compound; symmetry; system; functional; V/N [Å³ per atom]; experimental value
monoclinic benzene (C6H6); -; -; r²SCAN+D4; 9.3; volume 8.31 Å³/atom (120 K, diffraction)
CoCu5Pd3; Imm2; at 10 GPa; GGA-PBEsol; 11.9; -
Mn3Co4; I4mm; -; r²SCAN; 12.4; -
Sc3IrRhSn; I4/mmm; -; GAM; 19.0; -
Zr3AlTe; Cmcm; -; HSEsol; 23.5; -
Al5Pt4Mn; P4/mmm; -; GGA-PBEsol; 13.9; -
ZrTi4Se10; P-3m1; -; r²SCAN+D3(BJ); 22.5; -
In3PAsSb; Pm; -2.4% uniaxial strain along [100]; r²SCAN; 29.3; -